Relaxed structures from a DFT study of Ru on La's site in LaAlO3 (R-3c)

They can include metastable forms and reference structures, such as a clean host or a free molecule. Learned potentials proposed many of the starting structures, and made any amorphous part.

A periodic cell (Al16La15O48Ru, charge -2, atomic moments summing to 1 μB), relaxed in r2SCAN:
80
Lattice="-5.3688 3.0997 8.7405 -5.3688 -3.0997 -8.7405 0 -6.1993 8.7405" pbc="T T T"
Ru -5.398 -3.112 -5.477
Al -2.713 -1.56 -4.388
O -5.246 -4.667 -3.227
O -6.834 -2.392 -3.183
O -4.047 -2.146 -3.169
Al -5.378 -3.088 -2.197
La -5.387 -6.187 -1.106
O -6.645 -4.02 -1.084
O -3.966 -3.758 -1.088
La -8.06 -1.541 -1.102
La -2.688 -1.546 -1.1
O -5.532 -1.572 -1.038
Al -2.696 -4.656 -0.005
O -5.237 -7.672 0.967
O -9.426 -0.89 1.002
O -1.472 -0.66 0.99
O -6.822 -5.529 1.12
O -4.131 -5.252 1.112
O -7.9 -3.062 1.068
La -5.382 -3.092 1.089
O -2.536 -3.09 1.066
O -4.114 -0.892 1.111
O -6.78 -0.595 1.113
Al -5.384 -6.223 2.187
Al -8.082 -1.521 2.182
Al -2.671 -1.534 2.179
O -6.644 -7.121 3.256
O -3.929 -6.803 3.255
O -5.556 -4.666 3.311
La -8.062 -4.642 3.267
La -2.688 -4.639 3.265
O -9.32 -2.492 3.252
O -3.958 -2.49 3.254
O -6.639 -2.192 3.261
O -1.291 -2.223 3.256
O -8.196 -0.01 3.293
La -5.386 0.008 3.269
O -2.898 -0.016 3.295
Al -8.033 -7.751 4.351
Al -5.381 -3.092 4.379
Al -0.019 -3.066 4.356
La -5.382 -6.275 5.411
O -2.521 -6.175 5.408
O -7.902 -6.146 5.402
La -8.131 -1.5 5.408
O -5.182 -1.521 5.426
La -2.631 -1.501 5.413
O -6.781 0.654 5.449
O -9.495 -3.981 5.456
O -4.135 -4.012 5.474
O -6.815 -3.669 5.481
O -1.45 -3.713 5.457
O -4.109 0.951 5.453
Al -8.062 -4.629 6.542
Al -2.705 -4.65 6.543
Al -5.368 -0.003 6.54
O -9.336 -5.573 7.588
O -3.952 -5.595 7.617
O -6.64 -5.301 7.619
O -1.269 -5.308 7.591
La -5.377 -3.093 7.637
O -6.646 -0.931 7.617
O -3.949 -0.642 7.62
O -5.527 1.534 7.635
O -8.244 -3.12 7.676
O -2.856 -3.121 7.676
Al -5.368 -6.185 8.73
Al -0.011 -6.192 8.733
Al -2.707 -1.54 8.737
O -5.185 -4.612 9.778
O -6.817 -2.463 9.833
O -4.138 -2.124 9.832
La -8.128 -4.68 9.866
La -2.628 -4.684 9.864
La -5.383 0.086 9.866
Al -5.379 -3.09 10.897
O -6.631 -4.037 11.985
O -3.946 -3.741 11.98
O -5.547 -1.566 12.037
La -5.379 -3.094 14.186

A periodic cell (Al16La15O48Ru, charge -2, atomic moments summing to 2.9 μB), relaxed in r2SCAN with forces of up to 0.14 eV/Å left:
80
Lattice="-5.3688 3.0997 8.7405 -5.3688 -3.0997 -8.7405 0 -6.1993 8.7405" pbc="T T T"
Ru -5.001 -2.738 -5.665
Al -5.367 -6.153 -4.376
Al -8.021 -1.565 -4.377
O -5.415 -4.656 -3.255
O -4.108 -2.207 -3.294
O -6.856 -2.296 -3.076
Al -5.369 -3.096 -2.22
O -3.895 -3.876 -1.232
La -5.368 -6.177 -1.098
La -2.708 -1.554 -1.088
La -8.069 -1.548 -1.075
O -6.586 -3.951 -0.987
O -5.318 -1.594 -1.015
Al -2.684 -4.649 0.019
Al -0.012 -0.009 0.025
O -1.519 -0.722 0.925
O -5.431 -7.665 0.994
O -4.177 -5.311 1.01
O -8.118 -3.045 1.015
O -2.766 -3.048 1.035
O -6.841 -0.682 1.004
La -5.37 -3.08 1.091
O -9.503 -0.798 1.212
O -4.163 -0.767 1.247
O -6.843 -5.4 1.259
Al -5.381 -6.178 2.199
Al -8.075 -1.551 2.2
Al -2.654 -1.524 2.202
O -1.277 -2.397 3.147
O -6.592 -2.329 3.115
O -3.86 -6.864 3.158
La -8.055 -4.667 3.295
La -2.681 -4.614 3.304
La -5.356 0.007 3.289
O -2.738 -0.038 3.341
O -6.621 -7 3.372
O -5.326 -4.677 3.361
O -9.231 -2.494 3.369
O -3.921 -2.403 3.374
O -7.948 -0.041 3.355
Al -2.681 -7.736 4.397
Al -5.38 -3.084 4.384
La -5.369 -6.237 5.446
O -8.106 -6.144 5.404
O -2.73 -6.137 5.42
O -6.846 -3.762 5.388
O -1.464 -3.785 5.401
La -8.114 -1.516 5.426
O -5.453 -1.485 5.392
La -2.608 -1.504 5.407
O -4.151 0.88 5.384
O -9.515 -3.877 5.629
O -4.156 -3.856 5.635
O -6.829 0.793 5.639
Al -8.049 -4.641 6.57
Al -2.685 -4.64 6.578
Al -5.366 -0.003 6.564
O -6.577 -5.427 7.485
O -1.207 -5.436 7.495
O -3.889 -0.803 7.461
O -9.271 -5.516 7.744
O -7.996 -3.153 7.745
La -5.37 -3.086 7.663
O -5.3 1.494 7.723
O -3.897 -5.504 7.76
O -2.614 -3.16 7.752
O -6.574 -0.862 7.767
Al -5.373 -6.186 8.745
Al -2.693 -1.548 8.743
O -4.177 -2.211 9.744
O -5.446 -4.59 9.774
La -8.109 -4.675 9.879
La -2.631 -4.68 9.885
La -5.379 0.067 9.893
O -6.862 -2.317 10.025
Al -5.38 -3.088 10.934
O -3.907 -3.868 11.863
O -6.575 -3.963 12.137
O -5.317 -1.603 12.113
La -5.351 -3.094 14.208

A periodic cell (Al16La15O48Ru, charge -2, atomic moments summing to 2.9 μB), relaxed in r2SCAN with forces of up to 0.11 eV/Å left:
80
Lattice="-5.3688 3.0997 8.7405 -5.3688 -3.0997 -8.7405 0 -6.1993 8.7405" pbc="T T T"
Al -5.371 -3.091 -8.698
Ru -5.236 -2.668 -5.143
Al -5.372 -6.165 -4.373
O -6.74 -2.405 -3.294
O -5.188 -4.705 -3.192
O -3.978 -2.201 -3.123
Al -5.374 -3.114 -2.179
O -6.738 -3.994 -1.173
La -5.388 -6.198 -1.098
La -8.06 -1.553 -1.093
O -5.572 -1.57 -1.057
La -2.677 -1.538 -1.06
O -4.044 -3.769 -0.994
Al -2.688 -4.65 0.002
O -5.193 -7.651 0.969
O -6.72 -5.498 1.028
O -9.345 -0.871 0.956
O -4.025 -0.872 1.021
O -7.858 -3.067 1.079
La -5.374 -3.084 1.101
O -2.488 -3.084 1.068
O -1.373 -0.675 1.121
O -4.032 -5.266 1.193
O -6.697 -0.639 1.197
Al -5.372 -6.2 2.173
Al -8.092 -1.527 2.204
Al -2.644 -1.523 2.206
O -6.749 -7.049 3.179
O -9.368 -2.514 3.196
O -4.046 -2.451 3.172
O -3.983 -6.818 3.326
La -8.058 -4.651 3.284
O -5.569 -4.659 3.301
La -2.672 -4.624 3.279
O -8.202 -0.015 3.303
La -5.395 -0.01 3.277
O -2.952 -0.015 3.305
O -1.398 -2.316 3.361
O -6.72 -2.226 3.364
Al -5.368 -3.099 4.381
Al -8.037 1.545 4.367
Al -2.679 1.535 4.364
La -5.369 -6.261 5.423
O -7.861 -6.177 5.448
O -2.473 -6.193 5.433
O -9.388 -3.98 5.389
O -4.02 -3.984 5.379
La -8.101 -1.535 5.429
O -5.142 -1.537 5.449
La -2.621 -1.524 5.417
O -6.693 0.675 5.388
O -1.34 -3.766 5.568
O -6.704 -3.732 5.576
O -4.022 0.907 5.565
Al -2.695 -4.655 6.555
Al -8.053 -4.642 6.565
Al -5.367 -0.007 6.561
O -9.411 -5.554 7.539
O -4.045 -5.569 7.529
O -6.737 -0.908 7.532
O -6.726 -5.321 7.74
O -1.358 -5.343 7.708
O -8.268 -3.114 7.678
La -5.377 -3.089 7.663
O -2.893 -3.121 7.681
O -4.049 -0.673 7.744
O -5.559 1.532 7.665
Al -5.367 -6.192 8.74
Al -2.702 -1.544 8.75
O -5.139 -4.623 9.802
O -6.717 -2.434 9.762
La -8.105 -4.679 9.863
La -2.622 -4.691 9.87
O -4.03 -2.173 9.944
La -5.365 0.085 9.895
Al -5.366 -3.098 10.923
O -6.704 -4.015 11.915
O -4.031 -3.777 12.098
O -5.562 -1.58 12.055
La -5.357 -3.091 14.207

A periodic cell (Al16La15O48Ru, atomic moments summing to 1 μB), relaxed in r2SCAN with forces of up to 0.15 eV/Å left:
80
Lattice="-5.3688 3.0997 8.7405 -5.3688 -3.0997 -8.7405 0 -6.1993 8.7405" pbc="T T T"
Al -5.388 -3.087 -8.704
Ru -5.011 -3.928 -5.603
Al -8.014 -1.563 -4.387
Al -2.75 -1.553 -4.367
O -5.231 -4.453 -3.594
O -6.789 -2.253 -3.154
O -4.023 -2.065 -3.097
Al -5.361 -3.06 -2.242
O -6.658 -4.085 -1.242
O -3.997 -3.928 -1.195
La -8.029 -1.549 -1.128
La -2.697 -1.526 -1.097
La -5.371 -6.211 -1.044
O -5.487 -1.667 -0.919
Al -8.043 -4.655 -0.014
O -5.246 -7.633 0.957
O -7.872 -3.013 0.969
O -2.581 -3.015 0.963
O -6.73 -5.428 1.096
O -4.056 -5.261 1.148
La -5.323 -3.126 1.091
O -4.062 -0.775 1.14
O -9.489 -0.838 1.191
O -1.372 -0.612 1.167
O -6.77 -0.543 1.183
Al -7.964 -1.566 2.137
Al -5.372 -6.236 2.207
Al -2.662 -1.514 2.185
O -6.746 -7.005 3.213
O -9.36 -2.512 3.188
O -3.937 -2.496 3.216
O -1.218 -2.265 3.199
O -3.959 -6.824 3.28
La -8.011 -4.729 3.269
O -5.506 -4.671 3.341
La -2.712 -4.683 3.283
O -6.658 -2.238 3.26
La -5.315 0.021 3.283
O -8.418 -0.107 3.382
O -2.855 -0.067 3.391
Al -0.029 -3.186 4.418
Al -5.352 -3.094 4.372
La -5.388 -6.237 5.419
O -8.005 -6.097 5.355
O -2.482 -6.115 5.361
O -5.214 -1.496 5.376
La -2.666 -1.494 5.435
O -6.762 0.69 5.436
O -4.069 -3.928 5.484
O -6.763 -3.702 5.517
La -8.019 -1.547 5.499
O -4.069 0.929 5.533
O -9.457 -3.835 5.551
O -1.399 -3.639 5.552
Al -5.365 -0.017 6.544
Al -8.053 -4.653 6.57
Al -2.688 -4.648 6.561
O -9.347 -5.613 7.623
O -3.992 -5.617 7.554
O -6.66 -5.441 7.58
O -1.3 -5.393 7.625
La -5.348 -3.148 7.632
O -6.664 -0.955 7.579
O -3.984 -0.744 7.632
O -5.51 1.479 7.729
O -8.135 -3.203 7.781
O -2.834 -3.19 7.772
Al -5.364 -6.194 8.737
Al -8.05 -1.566 8.733
O -5.23 -4.553 9.695
La -5.405 -0.042 9.755
La -2.636 -4.668 9.879
La -8.111 -4.64 9.873
O -6.742 -2.319 9.889
O -4.05 -2.128 9.94
Al -5.376 -3.115 10.924
O -6.711 -4.117 11.911
O -4.02 -3.877 11.988
O -5.514 -1.663 12.175
La -5.357 -3.145 14.231

A periodic cell (Al40La39O120Ru, charge -1), relaxed in r2SCAN:
200
Lattice="-2.6844 -4.6495 13.1107 8.0532 7.7492 8.7405 -13.4219 1.5498 4.3702" pbc="T T T"
O -2.899 -0.009 3.267
Ru 0.463 0.797 3.274
O -1.212 2.157 3.323
O 1.465 2.53 3.272
Al -8.053 1.537 4.369
Al -2.665 1.504 4.373
O 1.2 0.847 5.336
O -4.148 0.914 5.436
O -6.807 0.612 5.469
O -9.471 0.89 5.457
O 2.838 3.045 5.503
O -7.901 3.076 5.478
La -5.363 3.083 5.454
O -2.547 3.095 5.46
La -0.033 3.061 5.467
O -1.526 0.643 5.591
Al -5.363 -0.016 6.547
Al -0.031 -0.025 6.513
Al -2.69 4.642 6.551
Al 2.676 4.633 6.553
La -8.029 1.523 7.638
O -5.527 1.548 7.637
La -2.683 1.531 7.641
O -10.942 1.578 7.597
O -0.109 1.559 7.614
O -6.616 4.022 7.639
O -1.257 4.008 7.64
O 4.106 4.014 7.64
O -6.632 -0.912 7.658
O -1.24 -0.899 7.715
O -9.325 -0.598 7.666
O -3.944 -0.634 7.65
O -9.283 3.724 7.688
O -3.939 3.733 7.667
O 1.432 3.748 7.674
La 5.366 6.184 7.661
Al -2.687 -1.562 8.73
Al -5.371 3.09 8.741
Al 0.002 3.091 8.736
Al -10.666 3.09 8.772
O 6.582 7.013 9.727
O -1.444 -2.492 9.84
O -4.118 -2.218 9.811
La -10.826 -0.01 9.788
La -5.37 -0.013 9.836
La -0.002 -0.013 9.814
O -9.505 2.126 9.839
O -4.129 2.164 9.848
O 1.247 2.162 9.842
O -1.437 2.431 9.799
O -6.816 2.452 9.808
La -8.038 4.648 9.842
La -2.691 4.637 9.831
La 2.698 4.651 9.839
O -1.423 6.808 9.815
O 3.935 6.815 9.829
O 1.253 7.086 9.814
O -13.32 -0.096 9.939
O -7.874 -0.025 9.854
O -2.547 -0.032 9.87
O -5.221 4.624 9.854
O 0.145 4.622 9.851
Al -8.06 1.53 10.925
Al -2.689 1.541 10.926
Al -5.37 6.191 10.93
Al -0.008 6.189 10.922
Al 5.403 6.198 10.942
O -5.532 7.773 11.949
O -3.932 -3.701 12.049
La -8.055 -1.561 12.017
La -2.683 -1.558 11.983
O -10.901 -1.549 11.999
O -5.537 -1.533 11.981
O -0.151 -1.535 11.986
O -9.293 0.629 12.05
O 1.435 0.634 12.048
O -11.974 0.94 11.983
O -6.615 0.936 12.016
O -1.249 0.928 12.012
La -10.742 3.096 12.049
O -8.217 3.105 11.99
La -5.373 3.106 12.027
O -2.843 3.106 11.995
La -0.002 3.1 12.011
O 2.524 3.097 12.003
O -6.635 5.295 12.031
O -1.272 5.29 12.022
O 4.08 5.288 12.018
O -3.949 5.569 12.025
O 1.406 5.555 12.025
La -2.699 7.738 12.022
La 2.681 7.729 12.017
O -0.164 7.752 11.997
O -3.932 0.636 12.052
Al -10.742 -0.013 13.094
Al -5.379 -0.018 13.109
Al -0.006 -0.015 13.106
Al -8.059 4.639 13.11
Al -2.695 4.647 13.113
Al 2.682 4.644 13.113
Al -5.372 9.257 13.15
La 5.431 6.203 14.138
O -4.049 8.292 14.072
La -5.331 -3.183 14.248
O -7.897 -3.121 14.216
O -4.144 -0.969 14.199
O -9.498 -0.942 14.211
O -12.182 -0.656 14.169
O -1.467 -0.663 14.152
O -6.82 -0.638 14.175
O -10.601 1.523 14.216
La -8.062 1.539 14.199
O -5.211 1.522 14.226
O 0.153 1.516 14.231
La 2.69 1.544 14.192
La -2.693 1.564 14.192
O -6.805 3.702 14.195
O -1.424 3.7 14.184
O 3.936 3.711 14.199
O -9.501 3.978 14.171
O -4.116 3.986 14.185
O 1.255 3.988 14.191
O -7.938 6.156 14.218
O -2.502 6.156 14.235
La -0.015 6.193 14.207
O 2.843 6.176 14.218
O -2.547 -3.186 14.322
La -5.393 6.253 14.264
Al -13.429 -1.556 15.294
Al -8.046 -1.568 15.288
Al -2.724 -1.495 15.259
Al -10.742 3.086 15.3
Al -5.373 3.093 15.293
Al -0.005 3.098 15.294
Al -2.731 7.741 15.289
O -2.864 0.013 16.348
O -9.3 -2.467 16.408
O -14.694 -2.42 16.425
O -11.995 -2.181 16.386
O -6.591 -2.179 16.368
La -10.738 -0.014 16.383
O -8.204 -0.007 16.375
La -5.4 0.007 16.396
La 0.025 0.037 16.383
O -6.63 2.183 16.406
O -1.257 2.183 16.402
O -9.312 2.458 16.379
O -3.944 2.463 16.391
O 1.418 2.468 16.397
O -5.519 4.632 16.374
La -2.697 4.639 16.391
La -8.041 4.668 16.387
O -0.172 4.662 16.363
La 2.693 4.652 16.379
O 5.219 4.655 16.363
O -3.927 6.786 16.395
O -6.694 7.008 16.392
Al -8.066 1.541 17.479
Al -2.692 1.536 17.48
Al 2.686 1.544 17.482
Al -5.385 6.227 17.461
Al -0.013 6.196 17.485
O -9.504 0.892 18.543
O 1.243 0.877 18.537
La -13.434 -1.6 18.566
O -12.195 0.596 18.587
O -6.81 0.619 18.576
O -1.435 0.588 18.554
O -4.12 0.896 18.555
O -7.919 3.066 18.597
La -5.379 3.112 18.566
O -2.521 3.069 18.597
La 0 3.097 18.579
O 2.843 3.068 18.607
O -4.108 5.257 18.56
O 1.254 5.253 18.561
O -6.793 5.493 18.561
O -1.431 5.547 18.561
Al -10.741 -0.015 19.663
Al -8.06 4.64 19.665
Al -2.688 4.645 19.663
Al 2.68 4.64 19.677
O -5.526 1.545 20.741
O -10.898 1.557 20.73
O -0.161 1.559 20.725
La -5.382 6.186 20.748
La -8.053 1.546 20.754
La -2.689 1.54 20.752
O -9.32 3.749 20.776
O -3.95 3.74 20.771
O 1.426 3.738 20.773
O -6.641 4 20.77
O -1.264 4.017 20.764
Al -5.373 3.084 21.85
Al 0.001 3.093 21.852
O -9.483 2.153 22.925
O -6.794 2.423 22.922
La -2.689 4.634 22.941
La -8.057 4.633 22.959
O -5.228 4.617 22.977

A periodic cell (Al40La39O120Ru, charge +1), relaxed in r2SCAN:
200
Lattice="-2.6844 -4.6495 13.1107 8.0532 7.7492 8.7405 -13.4219 1.5498 4.3702" pbc="T T T"
La -5.376 0.028 3.298
O 1.389 2.485 3.296
O -2.924 -0.067 3.395
Al -2.66 1.539 4.363
Al -8.068 1.565 4.377
La -5.35 3.101 5.449
La -0.041 3.061 5.397
O -2.586 3.191 5.366
O 2.887 3.167 5.376
La -2.687 -1.48 5.453
O -6.742 0.746 5.457
O -1.429 0.824 5.568
O -4.065 0.939 5.569
O -9.441 0.99 5.596
O 1.341 1.042 5.655
Al -0.006 0.052 6.485
Al 2.67 4.643 6.548
Al -5.374 -0.001 6.555
Al -2.694 4.647 6.557
Ru -13.169 0.725 7.377
O -1.303 -1.002 7.479
O -6.72 -0.926 7.536
O -9.42 3.623 7.525
O 1.336 3.716 7.531
La -2.689 1.56 7.634
O -4.036 3.728 7.552
La 5.322 6.188 7.598
O -4.023 -0.768 7.662
O -9.43 -0.695 7.695
O -11.238 1.428 7.743
O -5.518 1.481 7.746
La -7.993 1.563 7.656
O -6.72 3.9 7.66
O -1.35 3.884 7.652
O 4.025 3.916 7.675
O -0.147 1.448 7.797
O 2.536 6.127 7.753
Al -2.68 -1.568 8.735
Al -8.054 -1.545 8.743
Al -10.831 3.103 8.741
Al -5.37 3.102 8.741
Al -0.007 3.097 8.73
O -13.255 0.239 9.425
O -2.521 0.061 9.71
O -9.451 2.21 9.744
O -5.22 4.71 9.745
O 0.15 4.726 9.724
O -1.348 -2.366 9.826
O -7.883 0.044 9.756
La -5.361 -0.021 9.834
La -0.004 -0.003 9.819
O -4.049 2.294 9.831
O 1.337 2.328 9.835
La -8.07 4.638 9.823
La -2.684 4.632 9.824
La 2.675 4.65 9.827
O -1.339 6.963 9.823
O 4.141 6.99 9.771
La -10.719 0.005 9.865
O -6.743 2.475 9.917
O -1.357 2.495 9.94
O -4.014 -2.195 9.976
O 1.381 7.119 9.959
O 6.93 7.155 10.234
Al -8.067 1.536 10.912
Al 2.669 1.545 10.916
Al -2.684 1.55 10.915
Al -5.379 6.193 10.918
Al 0.013 6.193 10.922
Al 5.364 6.222 10.959
O -9.387 0.607 11.915
O -4.024 0.615 11.902
O 1.344 0.616 11.915
O -12.091 0.724 11.922
O -6.706 5.258 11.916
O -1.336 5.262 11.9
O 4.063 5.25 11.908
La -8.045 -1.568 12.024
La -2.688 -1.527 12.029
O -6.706 0.816 12.031
O -1.336 0.799 12.01
La -10.764 3.119 12.009
La -5.373 3.065 11.995
La 0 3.09 12.009
O 1.353 5.439 12.03
O -4.022 5.455 12.031
La -2.657 7.729 11.962
La -13.423 -1.577 12.084
O -10.876 -1.635 12.12
O -5.532 -1.619 12.111
O -0.156 -1.624 12.113
O -8.24 3.039 12.068
O -2.848 3.031 12.11
O 2.548 3.029 12.114
O -0.166 7.678 12.125
O -5.553 7.679 12.163
Al -2.676 -4.617 13.137
Al -10.746 -0.009 13.095
Al -5.375 -0.003 13.11
Al -0.006 0.003 13.107
Al -8.067 4.645 13.096
Al -2.677 4.641 13.102
Al 2.696 4.647 13.112
O -2.518 -2.966 14.038
O -7.9 -3.033 14.107
O -10.63 1.62 14.076
O -5.215 1.616 14.107
O 0.153 1.619 14.111
La -5.404 6.104 14.105
O -7.863 6.296 14.113
O -2.507 6.278 14.097
O 2.828 6.266 14.106
La -10.718 -3.104 14.201
O -9.41 -0.791 14.198
O -4.039 -0.79 14.182
La -8.068 1.536 14.187
La -2.693 1.526 14.202
La 2.673 1.547 14.206
O -6.725 3.839 14.173
O -1.35 3.851 14.185
O 4.018 3.85 14.197
La 0.037 6.179 14.187
La -5.331 -3.068 14.282
O -12.101 -0.622 14.284
O -6.725 -0.619 14.304
O -1.362 -0.592 14.288
O -9.398 4.035 14.304
O -4.032 4.035 14.316
O 1.337 4.032 14.305
O -4.083 8.492 14.282
Al -13.424 -1.555 15.31
Al -2.691 -1.579 15.311
Al -8.06 -1.549 15.296
Al -5.385 3.085 15.295
Al 0.002 3.103 15.286
Al -2.614 7.729 15.251
O -4.085 6.807 16.207
O -14.755 -2.525 16.303
O -9.4 -2.486 16.28
O -4.067 -2.393 16.297
O -6.724 2.163 16.271
O -1.354 2.209 16.287
O -12.074 -2.301 16.39
O -6.725 -2.298 16.402
La -10.747 -0.01 16.39
La -5.37 -0.02 16.385
La -0.03 0.005 16.389
O -9.397 2.345 16.38
O -4.035 2.374 16.409
O 1.344 2.375 16.409
La -8.103 4.596 16.381
La -2.655 4.574 16.378
La 2.687 4.647 16.395
O -6.642 7.053 16.389
O -8.215 -0.068 16.487
O -2.852 -0.024 16.456
O -5.562 4.575 16.493
O -0.177 4.612 16.457
O 5.197 4.557 16.512
Al -8.064 1.546 17.475
Al -2.699 1.547 17.481
Al 2.675 1.544 17.475
Al -5.404 6.12 17.513
O -10.57 -1.473 18.468
O -7.902 3.19 18.46
O -2.557 3.18 18.473
O 2.857 3.152 18.499
O 1.351 5.387 18.536
La -13.473 -1.504 18.596
O -12.103 0.738 18.568
O -6.73 0.779 18.575
O -1.353 0.758 18.556
La -5.383 3.06 18.581
La -0.008 3.105 18.569
O -4.034 5.468 18.556
O -4.044 0.938 18.679
O 1.329 0.944 18.68
O -9.416 0.952 18.68
O -1.344 5.568 18.677
O -6.72 5.651 18.701
Al -10.754 -0.013 19.659
Al 2.674 4.639 19.687
Al -8.065 4.66 19.668
Al -2.69 4.65 19.669
O -9.401 3.697 20.647
O -4.044 3.725 20.635
O 1.302 3.726 20.61
La -2.683 1.534 20.75
La -8.066 1.54 20.755
O -6.718 3.894 20.765
O -1.36 3.877 20.779
O -10.924 1.462 20.856
O -5.522 1.48 20.86
O 3.962 3.833 20.874
Al -5.374 3.094 21.841
Al 0.017 3.108 21.847
O -9.408 2.287 22.931
La -8.065 4.642 22.947
O -5.224 4.705 22.856
O -6.723 2.485 23.059

A periodic cell (Al40La39O120Ru, charge +3), relaxed in r2SCAN:
200
Lattice="-2.6844 -4.6495 13.1107 8.0532 7.7492 8.7405 -13.4219 1.5498 4.3702" pbc="T T T"
O -1.259 1.963 3.154
O -2.868 0.002 3.273
Ru -0.812 0.001 3.279
O 1.431 2.493 3.361
Al -8.064 1.562 4.392
Al -2.768 1.603 4.406
O -1.269 0.526 5.168
O -6.71 0.677 5.398
O -2.429 3.07 5.444
La -5.396 3.128 5.476
La 0.028 3.105 5.474
O 2.955 3.153 5.511
O -3.996 0.873 5.551
O 1.416 0.914 5.579
O -9.446 0.961 5.654
Al 0.052 -0.042 6.534
Al -5.37 -0.007 6.562
Al -2.681 4.647 6.558
Al 2.692 4.675 6.577
O -1.381 -0.845 7.532
O -9.442 3.626 7.546
O -6.732 -0.883 7.568
O -12.578 1.555 7.65
O -0.246 1.554 7.55
O -4.011 3.745 7.569
O 1.365 3.743 7.581
La 5.351 6.211 7.591
O -4.048 -0.698 7.723
La -7.985 1.546 7.655
O -5.52 1.539 7.654
La -2.72 1.55 7.721
O -6.709 3.972 7.707
O -1.332 4.003 7.712
O -9.444 -0.531 7.756
O 4.056 4.05 7.763
Al -8.068 -1.534 8.742
Al -2.695 -1.546 8.748
Al -5.367 3.101 8.742
Al -0.015 3.097 8.719
Al -10.725 3.267 8.861
O -9.463 2.123 9.641
O -1.336 -2.404 9.748
O 1.31 2.184 9.745
O 4.048 6.855 9.748
O -2.526 0.011 9.821
La -0.014 -0.012 9.839
O -4.054 2.213 9.783
La -2.679 4.647 9.833
O 0.191 4.647 9.82
La 2.649 4.632 9.819
O -5.193 4.664 9.82
O -1.364 6.862 9.782
O -4.023 -2.227 9.928
La -10.749 -0.041 9.887
O -7.854 -0.015 9.853
La -5.368 -0.016 9.853
O -6.739 2.442 9.889
O -1.366 2.43 9.873
La -7.988 4.671 9.858
O 1.33 7.103 9.923
O -13.159 -0.106 9.98
O 6.788 7.221 10.126
Al -8.064 1.543 10.907
Al -2.691 1.546 10.933
Al 2.675 1.542 10.93
Al 5.289 6.141 10.895
Al -5.366 6.207 10.948
Al -0.007 6.188 10.924
O 1.352 0.641 11.945
O -9.396 0.672 11.947
O -1.312 5.271 11.932
O -5.558 -1.551 12.021
O -0.189 -1.569 12.048
O -10.94 -1.534 11.998
La -8.074 -1.545 12.011
La -2.693 -1.545 12.016
O -4.013 0.649 11.974
O -8.282 3.114 11.966
La -5.375 3.092 12.016
O -2.876 3.088 12.012
La -0.013 3.081 12.011
O 2.488 3.095 12.011
O -6.689 5.293 11.954
O 4.081 5.284 11.97
La -2.677 7.757 11.965
La 2.608 7.759 12.015
O -4.055 -3.803 12.133
O -12.083 0.926 12.149
O -6.703 0.91 12.088
O -1.328 0.884 12.071
La -10.74 3.093 12.067
O -4 5.545 12.078
O 1.377 5.543 12.069
O -5.597 7.745 12.124
O -0.19 7.735 12.073
Al -10.746 0.006 13.127
Al -5.379 0.009 13.117
Al -0.002 0.012 13.114
Al -2.67 4.622 13.091
Al 2.683 4.634 13.107
Al -8.049 4.659 13.112
La -5.413 -3.037 14.124
O -2.415 -2.994 14.061
O -9.414 -0.901 14.128
O -6.746 3.732 14.118
O -1.363 3.719 14.123
O 3.995 3.752 14.149
O -3.938 8.399 14.09
La -10.741 -3.09 14.196
O -7.864 -3.109 14.216
O -4.075 -0.916 14.186
La -8.059 1.543 14.191
O -5.198 1.548 14.218
La -2.696 1.54 14.192
La 2.68 1.541 14.207
O -10.532 1.551 14.219
O 0.203 1.56 14.193
O -2.433 6.143 14.166
O -7.778 6.219 14.24
La -5.326 6.196 14.193
La 0.053 6.165 14.184
O 2.853 6.204 14.19
O -12.083 -0.659 14.292
O -6.74 -0.66 14.259
O -1.36 -0.594 14.291
O -9.413 4.007 14.27
O -4.05 3.994 14.26
O 1.319 4.001 14.268
La 5.322 6.132 14.284
Al -2.669 7.584 15.182
Al -13.422 -1.552 15.285
Al -2.633 -1.58 15.267
Al -8.063 -1.546 15.291
Al -5.383 3.122 15.283
Al -0.012 3.099 15.282
O -14.766 -2.468 16.256
O -9.377 -2.45 16.324
O -6.706 2.237 16.334
O -1.356 2.182 16.309
O -5.607 4.739 16.341
O -3.94 6.818 16.314
O -6.666 -2.186 16.448
O -2.935 -0.081 16.426
La -10.745 0.003 16.387
O -8.239 0.004 16.384
La -5.401 0.076 16.373
La -0.003 0.054 16.376
La -8.081 4.579 16.404
La -2.696 4.597 16.401
La 2.661 4.643 16.4
O 5.183 4.641 16.392
O -0.222 4.674 16.37
O -12.079 -2.234 16.464
O -9.388 2.442 16.464
O -4.034 2.449 16.462
O 1.338 2.443 16.453
O -6.625 7.343 16.517
Al -16.046 -3.055 17.506
Al -8.065 1.543 17.492
Al -2.697 1.528 17.495
Al 2.675 1.554 17.485
Al -5.317 6.231 17.512
La -13.423 -1.508 18.52
O -6.724 0.636 18.501
O -1.359 0.634 18.504
O -12.098 0.664 18.526
O -4.045 5.242 18.486
O 1.331 5.31 18.49
O -10.543 -1.533 18.553
O -4.056 0.905 18.648
O -7.876 3.09 18.579
La -5.378 3.104 18.59
O -2.483 3.08 18.578
La -0.007 3.113 18.579
O 2.869 3.111 18.563
O -1.364 5.539 18.631
O -6.76 5.556 18.585
O -9.413 0.889 18.655
O 1.328 0.936 18.667
Al -10.754 -0.016 19.669
Al -8.066 4.633 19.665
Al -2.692 4.633 19.665
Al 2.677 4.644 19.66
O -9.396 3.734 20.691
O -4.015 3.748 20.693
O 1.335 3.769 20.687
O -10.949 1.508 20.801
O -5.577 1.55 20.774
La -8.064 1.551 20.765
La -2.705 1.553 20.761
O -0.215 1.562 20.771
O -6.702 3.994 20.81
O -1.341 4.009 20.838
La -5.386 6.193 20.766
Al -5.376 3.106 21.849
Al -0.014 3.104 21.849
O -9.412 2.231 22.911
La -8.058 4.664 22.94
O -5.175 4.657 22.929
O -6.743 2.476 23.034
